Calculated properties

Cs4GaBr5 (I4) by r2SCAN0 → V/N 45.4 Å³ per atom
Mo3In (P4/mmm) by hybrid DFT (HSE06) → θD from elastic constants 387.9 K
ferroelectric LiNbO3, +1% biaxial strain in the (11-20) plane by PET-OMat-S (machine-learned potential) → V/N 11.2 Å³ per atom [experiment: unstrained LiNbO3 (R3c): volume 10.62 Å³/atom (293 K, diffraction)]
Sr2H4SeS3 (Cm), -1% uniaxial strain along [001] by rVV10 → V/N 22.3 Å³ per atom
MgHfIrZn (F-43m) by PET-OMAD-S (machine-learned potential) → shear modulus (VRH average) 46.06 GPa, Young's modulus E in the Hill approximation 124.4 GPa, elastic tensor component C11 169.1 GPa, elastic tensor component C12 123.9 GPa, elastic tensor component C44 73.93 GPa, Voigt-Reuss-Hill Poisson ratio ν_VRH 0.351
Na3AsS4 (Pmn2_1) by hybrid DFT (HSE06) → enthalpy of formation -0.84 eV atom⁻¹
AlBN2 (Pmc2_1) by DFT (r2SCAN) → shear modulus (VRH average) 180.9 GPa, Young's modulus E in the Hill approximation 445.1 GPa, Voigt-Reuss-Hill Poisson ratio ν_VRH 0.230, empirically estimated Vickers hardness 27.32 GPa, polycrystalline P-wave velocity 12.33 km s⁻¹
BaZnAsF (P4/nmm) by DD-RSH-CAM → computed direct gap Eg,dir 1.475 eV
NaBaLaI6 (P3) by hybrid DFT (HSE06) → V/N 38.7 Å³ per atom
c-BN, +1.2% uniaxial strain along [001] by PET-OMAD-S (machine-learned potential) → frequency of the lowest Γ-point optical mode (negative values denote imaginary frequencies) 1016 cm^-1
Zn2SSe (P3m1) by DFT (r2SCAN) → a-axis lattice constant 3.900 angstrom, lattice constant c 6.412 angstrom, density 4.753 g/cm^3, ⟨dNN⟩ 2.364 angstrom, smallest separation between any zinc atom and another atom 2.333 angstrom
CaSc2SnO6 (R3) by r2SCAN+D3(BJ) → V/N 12.3 Å³ per atom